r2SCAN meta-GGA predicts that spinel MgAl₂S₄ has a calculated band gap of 3.00 eV. Experimentally, MgAl2S4 (Pnma) has a band gap of 4.33 eV (single crystal, 13 K, optical absorption). HSE06 hybrid DFT predicts that LiSr3OsO6 (C2/c) has a calculated band gap of 2.78 eV. HSE06 hybrid DFT predicts that Mn2FeO3 (Ibam) has a calculated band gap of 2.21 eV. r2SCAN meta-GGA gives K3RhO2 (Pnma) a calculated band gap of 1.92 eV. r2SCAN meta-GGA predicts that intermetallic Sc₅Pd₂Bi (I4/mcm) has a calculated band gap of 0.00 eV. HSE06 hybrid DFT predicts that strontium tantalum tungsten oxide (Sr₂TaWO₆) (I4/m) has a calculated band gap of 0.72 eV. r²SCAN+U predicts that TiNb3O6 (R-3) has a calculated band gap of 0.76 eV. r2SCAN meta-GGA predicts that copper molybdenum oxide (Cu₄MoO₅) (P42₁2) has a calculated band gap of 0.86 eV. r2SCAN meta-GGA predicts that V3Mn4C5 (P-3m1) has a calculated band gap of 0.00 eV. r2SCAN meta-GGA predicts that tantalum nickel arsenide (TaNiAs) (Pnma) has a calculated band gap of 0.00 eV. r²SCAN+rVV10 predicts that Ta3Si (Pnma) (no spin) has a calculated band gap of 0.00 eV. In the lab, Ta3Si (A15, Pm-3n) shows a band gap of 0 eV (a metal, no gap). HSE06 hybrid DFT predicts that Rb₇TlGe₇SiTe₁₂ (R3) has a calculated band gap of 1.84 eV. r²SCAN+rVV10 gives titanium gold antimonide (Ti₃AuSb₅) (Pmmn) a calculated band gap of 0.00 eV. HSE06 hybrid DFT gives Li₄CaTeI₄ (C2/m) a calculated band gap of 4.19 eV. r²SCAN+rVV10 gives zinc aluminum tin oxide (ZnAl₂SnO₆) (P1) a calculated band gap of 2.07 eV. r2SCAN meta-GGA predicts that Os₃O₅(OH) (Pmn2₁) has a calculated band gap of 0.00 eV.